Calculated properties

When VNi2Sn (Fm-3m) is measured, the volume is 13.74 Å³/atom (diffraction). full-Heusler VNi$_{2}$Sn was studied in PBE, where its mean atomic volume equals 13.8 Å³/atom. NbCo2Ni (P4/mmm) was studied in r²SCAN, where its density of states within about 0.2 eV of the Fermi energy equals 0.325 states/eV per atom, its mean carrier speed at the Fermi energy equals 3.623 10⁵ m/s, its electron spin polarization in an energy window around E$_{F}$ equals -78.63 % and its highest spin moment of any atom equals 0.650 μ_B. Within GFN1-xTB (tight binding), hcp ruthenium (P6$_{3}$/mmc, hexagonal) (under biaxial strain of -3% in the (10-10) plane) is found to have a minimum optical phonon frequency ω$_{min}$ at the Γ point (imaginary modes negative) of 174.2 cm^-1. Within PBE+U, trigonal TlCrS$_{2}$O$_{8}$ (P321, trigonal) is found to have a highest spin moment of any atom of 2.870 μ_B. tetragonal Ba$_{2}$HfPbO$_{6}$ (I4/m, tetragonal) was studied in HSE06, where its calculated VBM–CBM gap equals 3.75 eV. Within PBEsol, a sheet of TiSeTe (on the lattice of HfSeTe) (remark: doubtful) is found to have a density of states within about 0.2 eV of the Fermi energy of 0.278 states/eV per atom. monoclinic NaCrTeS$_{4}$ (P2/m, monoclinic) was studied in PBE, where its mean atomic volume equals 23.8 Å³/atom. Measurements on ZnTe (F-43m) find a Poisson's ratio of 0.3 (isotropic average of measured elastic constants), a longitudinal speed of sound of 3.8 km/s (298 K) and a Debye temperature of 223.2 K (0 K value from elastic constants). Within PBE, wurtzite zinc telluride is found to have an elastic constant C$_{33}$ of 86.91 GPa, an elastic constant C$_{44}$ of 18.20 GPa, a ν$_{VRH}$ of 0.308, an isotropic aggregate V$_{P}$ of 3.718 km/s, an aggregate shear-wave velocity V$_{S}$ of 1.958 km/s and a θ$_{D}$ from the mean sound velocity of 209.0 K. NaLiNb2O6 (R3) (+3% uniaxial strain along [0001]) was studied in SevenNet-0 (machine-learned potential), where its mean atomic volume equals 12.2 Å³/atom. orthorhombic Al$_{2}$AsSb (Ima2, orthorhombic) was studied in PBEsol, where its volumetric mass density equals 3.998 g/cm^3, its mean nearest-neighbour (NN) spacing equals 2.522 Å, its a-axis lattice constant equals 8.378 Å, its b lattice parameter equals 8.387 Å and its unit-cell parameter c equals 11.85 Å. antiperovskite Fe$_{3}$PdN was studied in revTPSS, where its mean atomic volume equals 11.2 Å³/atom. Within PBE, Nb3In (Pm-3n) is found to have a density of states within about 0.2 eV of the Fermi energy of 1.550 states/eV per atom. layered perovskite Sr2RuO4 (I4/mmm) (+2% biaxial strain in the (100) plane) was studied in PET-OMat-S (machine-learned potential), where its E$_{strain}$ equals 7.614 meV per atom and its avg. in-plane stress (+ = tension) equals 4.233 GPa. orthorhombic BaErVO$_{4}$ (P2$_{1}$2$_{1}$2$_{1}$, orthorhombic) was studied in PBE+U, where its a-axis lattice constant equals 6.387 Å, its b lattice parameter equals 6.926 Å and its unit-cell parameter c equals 10.96 Å. trigonal W$_{2}$MoO$_{6}$ (P3m1, trigonal) was studied in HSE06@PBE, where its calculated VBM–CBM gap equals 1.09 eV. Within PBE, trigonal LiInS$_{2}$ (lithium thioindate) (P3m1, trigonal) is found to have a formation energy from the elements of -0.87 eV atom⁻¹. orthorhombic Ni$_{3}$C (nickel carbide) (Pnma, orthorhombic) (uniaxially strained by +3.6% along [001]) was studied in r²SCAN, where its d$_{max}$ from Ni to its first coordination shell equals 1.991 Å and its average Poisson strain equals -1.187 %. Within PET-OMAD-S (machine-learned potential), defect chalcopyrite zinc indium selenide is found to have a formation energy from the elements of -0.56 eV atom⁻¹. orthorhombic Al$_{4}$P$_{3}$As (Pmm2, orthorhombic) was studied in PET-MAD-S 1.6 (machine-learned potential), where its formation energy from the elements equals -0.70 eV atom⁻¹. tetragonal BaCa$_{2}$PbO (P4/mmm, tetragonal) was studied in PBE, where its minimum optical phonon frequency ω$_{min}$ at the Γ point (imaginary modes negative) equals 44.50 cm^-1. Experimentally, unstrained CsI (CsCl type, Pm-3m) has a density of 4.51 g/cm³. Within PBEsol, CsI (Fm-3m) (-3% biaxial strain in the (001) plane) is found to have a volumetric mass density of 4.080 g/cm^3, a mean nearest-neighbour (NN) spacing of 3.708 Å, a shortest bond length from Cs to its first coordination sphere of 3.708 Å, a d$_{max}$ from Cs to its first coordination shell of 3.846 Å and a lattice strain perpendicular to the (001) planes of 0.636 %. Within PBEsol, a nanosheet of WAsBr (biaxial in-plane strain ε = +0.5%) (remark: doubtful) is found to have a density of states within about 0.2 eV of the Fermi energy of 0.234 states/eV per atom. L12 ScPd3 (Pm-3m) was studied in PBE, where its elastic constant C$_{44}$ equals 84.15 GPa, its ν$_{VRH}$ equals 0.314, its isotropic aggregate V$_{P}$ equals 4.957 km/s, its aggregate shear-wave velocity V$_{S}$ equals 2.580 km/s and its θ$_{D}$ from the mean sound velocity equals 340.1 K. cubic NiCu$_{2}$ (Fm-3m, cubic) was studied in r²SCAN, where its isotropic aggregate V$_{P}$ equals 4.237 km/s, its aggregate shear-wave velocity V$_{S}$ equals 0.670 km/s and its θ$_{D}$ from the mean sound velocity equals 96.62 K.